Computed values

With LAK, we obtain for Ga3Al3N5As (Cm) (+1% biaxial strain in the (010) plane) a density of electronic states g(E) within roughly 0.4 eV on either side of the Fermi level of 0.043 states/eV per atom.
With SevenNet-0 (machine-learned potential), we obtain for Sr2ZrVS6 (P-3m1) a ΔEf of -1.46 eV/atom.
Calculations on BaCaHf2O6 (I-42m) (on the lattice of SrCaHf2O6) with optB86b-vdW yield a hole effective mass mh* harmonically averaged over directions of 1.257 mₑ.
With HSE06@PBE, we obtain for Al2PAs (Pm) (+1.6% uniaxial strain along [010]) a calculated energy band gap of 1.99 eV.
With PBEsol, we obtain for Ti7IrSi8 (Pm) (-0.5% isotropic strain within the (001) plane) a density of electronic states g(E) within roughly 0.4 eV on either side of the Fermi level of 0.493 states/eV per atom, an E_strained − E_unstrained of 0.689 meV atom⁻¹ and a mean in-plane normal stress in the tension-positive convention of -1.356 GPa.
Calculations on GeSi2C3 (P3m1) (at the lattice parameters of SnSi2C3) with PBE yield an average nearest-neighbor distance ⟨dNN⟩ of 1.982 Å and an average nearest-neighbor distance at the 4-coordinate Ge site of 2.044 Å.
With PET-OMat-S (machine-learned potential), we obtain for Al3PBiSb (P3m1) a GH of 28.16 GPa, a Young's modulus E in the Hill approximation of 71.45 GPa, a second-order elastic constant C11 of 91.28 GPa, a second-order elastic constant C12 of 32.61 GPa, a second-order elastic constant C13 of 27.14 GPa and a second-order elastic constant C33 of 107.1 GPa.
Calculations on ScBi2GaO6 (R3) (at the lattice parameters of ScBi2AlO6) with PBEsol (remark: doubtful) yield a hole effective mass mh* harmonically averaged over directions of 3.468 mₑ.
With r²SCAN+D3(BJ), we obtain for hcp Cd (P63/mmc) a volume per atom of 21.2 Å³/atom. In the lab, Cd (P63/mmc) shows a volume of 21.59 Å³/atom (diffraction).
Calculations on CdZnSe2 (P3m1) (uniaxial strain ∥ [0001]: +1%) with PBEsol yield a volume per atom of 25.3 Å³/atom.
Calculations on α-GeS with r2SCAN (remark: doubtful: it includes the strain energy of another functional's geometry) yield an E − E_rocksalt of -98.50 meV atom⁻¹.
Calculations on EuSrAsI (R3m) (+6.75% shear strain between [1-100] and [0001]) with HSEsol yield a max. atomic spin moment ms of 6.731 μ_B.